Q: What does r2SCAN give for InPtHo (P-62m)?
A: The volume per atom is 21.3 Å³/atom.

Task: estimate the r2SCAN result for AuMgCa (Pnma).
Answer: volume per atom 23.5 Å³/atom

Task: estimate the r2SCAN result for NiMg4La (Pmma).
Answer: volume per atom 22.8 Å³/atom

Q: What does r2SCAN give for HgCu2SiTe3S (Cm)?
A: The volume per atom is 25.7 Å³/atom.

Task: estimate the r²SCAN+rVV10 result for Rb4P2Se9 (C2/c).
Answer: volume per atom 32.0 Å³/atom

Q: What does vdW-DF-cx give for anticotunnite Na2S?
A: The volume per atom is 21.6 Å³/atom.
As measured, Na2S (Fm-3m) has a volume of 23.39 Å³/atom (diffraction).

Task: estimate the r2SCAN result for Ta2Cu (I4/mmm).
Answer: volume per atom 16.0 Å³/atom

Q: What does r2SCAN give for MoDyB4 (Pbam)?
A: The volume per atom is 10.5 Å³/atom.